Simulation summary

monoclinic Al₅GaIn₂S₄Te₄ (Cm, monoclinic), +3.6% biaxial strain in the (100) plane, other dimensions held by B3LYP => calculated smallest direct gap 1.309 eV
orthorhombic TaC (tantalum carbide) (Cmcm, orthorhombic) by r²SCAN => ΔEf -0.4 eV/atom; vs experiment: TaC (fcc, Fm-3m): formation enthalpy = -150.7 kJ/mol, or -0.781 eV/atom (298 K)
brannerite-type O₆V₂Zn, -1% uniaxial strain along [001] by SevenNet-0+D3(BJ) (machine-learned potential) => mean atomic volume 11 Å^3/atom; vs experiment: unstrained O6V2Zn (C2): volume = 11.07 Å³/atom (diffraction)
BeZnGe2N4 (Aem2) by MGGAC (remark: doubtful) => hole effective mass mh* harmonically averaged over directions 1.033 m₀
Ni4Cd3Al (I4/mmm), on the lattice of Pd4Cd3Al by r2SCAN+rVV10 => electronic density of states near the Fermi level (within about 0.2 eV) 0.564 states/eV per atom
monoclinic Bi₂Se₃ (bismuth selenide) (C2/m, monoclinic) by sX-LDA => calculated band gap 0.8 eV; vs experiment: Bi2Se3 (phase not stated): band gap = 0.3 eV (direct)
orthorhombic CdSTe₂Zn₂ (C222, orthorhombic) by DFT-LDA (remark: doubtful: it includes the strain energy of another functional's geometry) => ΔEf -0.3 eV/atom
rhombohedral MgZnSe₂ (magnesium zinc selenide) (R3m, rhombohedral), +0.8% biaxial strain in the (10-10) plane by DFT-LDA => electron band mass 0.12 m₀
Y2Mn3RuSi4 (P-4m2) by HISS => electronic density of states near the Fermi level (within about 0.2 eV) 0.318 states/eV per atom, spin polarisation near the Fermi level -45.90 %, maximum site-projected spin moment 4.232 Bohr magnetons
monoclinic intermetallic Cu₈Ag₃ (C2/m, monoclinic) by GGA-PBEsol => mean atomic volume 13 Å^3/atom
Au2AsSe (R-3m), on the lattice of Au2SbSe by MS-B86bl => electronic density of states near the Fermi level (within about 0.2 eV) 0.513 states/eV per atom, mean Fermi velocity ⟨vF⟩ 7.573 10⁵ m/s
trigonal MgCd₂Zn₃S₆ (magnesium cadmium zinc sulfide) (P3m1, trigonal), P3m1 order with 7% unlike pairs by PET-MAD-S 1.6+D3(BJ) (machine-learned potential) => energy relative to the P3m1 ordering with 14% unlike pairs 0.311 meV/atom
tetragonal CaTiO3 (I4/mcm), -1.5% uniaxial strain along [001] by rigid-ion Morse (force field) => energy difference ΔE with respect to the unstrained lattice 1.857 meV/atom, σ_uniaxial (tensile > 0) -3.577 GPa
orthorhombic Mg₂Zn₅O₇ (magnesium zinc oxide) (Imm2, orthorhombic), Imm2 order with 29% unlike pairs by HSE => ΔEf -1.9 eV/atom
rhombohedral intermetallic Sc₄PdAg₂Ga (R3̄m, rhombohedral) by MACE-MPA-0 (machine-learned potential) => ΔEf -0.5 eV/atom
tetragonal OSbYZn (P4/nmm, tetragonal) by WC (remark: doubtful: it includes the strain energy of another functional's geometry) => ΔEf -1.7 eV/atom